Q: What does HSEsol give for beryllium cadmium zinc telluride (Be$_{2}$CdZn$_{2}$Te$_{5}$) [I$\bar{4}$m2, no. 119]?
A: The B$_{0}$ is 55 GPa.

Q: What does GGA-PBEsol give for CaScAg2Pb2 [P-3m1]?
A: The average DOS within approximately ±0.2 eV of the Fermi level is 0.529 states/eV per atom, the isotropic shear modulus μ (Hill approximation) is 23.34 GPa, the Young's modulus E in the Hill approximation is 61.15 GPa, the elastic modulus C$_{11}$ is 114.0 GPa, the elastic modulus C$_{12}$ is 54.62 GPa and the elastic modulus C$_{13}$ is 32.14 GPa.

Task: estimate the LDA (VWN) result for ordered PdNi$_{2}$Zn$_{0.5}$Cd$_{2.5}$ [I4/mmm, no. 139] (at 6 GPa).
Answer: average DOS within approximately ±0.4 eV of the Fermi level 0.406 states/eV per atom

Q: What does GGA-PBEsol give for rubidium chromium fluoride (Rb$_{2}$CrF$_{5}$) [P4/mmm, no. 123] (+4.5% isotropic strain within the (001) plane)?
A: The net magnetic moment μ is 0.00 μB per atom.

As measured, unstrained TiS2 (P-3m1) has a volume of 18.96 Å³/atom (diffraction).
Q: What does rVV10 give for 1T-TiS$_{2}$ (+1% strain applied along the [11$\bar{2}$0] axis)?
A: The volume per atom is 19.6 A^3/atom.

Q: What does r²SCAN give for barium strontium magnesium phosphide (BaSrMgP$_{2}$) [Cmc2$_{1}$, no. 36]?
A: The orientationally averaged effective hole mass (harmonic average) is 0.474 m_e.

Q: What does PBEsol+DMFT give for FeO2 [P42/mnm] (remark: not the ground state; doubtful: differences from other cells or methods may come from unequal k-meshes, smearings or other settings)?
A: The largest screened d-shell local moment in the paramagnetic phase is 1.881 μB, the maximum instantaneous local moment of a d shell is 2.325 μB and the quasiparticle mass renormalization is 4.633.

Q: What does MACE-MPA-0 (machine-learned potential) give for Ag$_{4}$Al$_{4}$S$_{5}$O$_{3}$ [P1, no. 1]?
A: The B$_{0}$ is 49 GPa.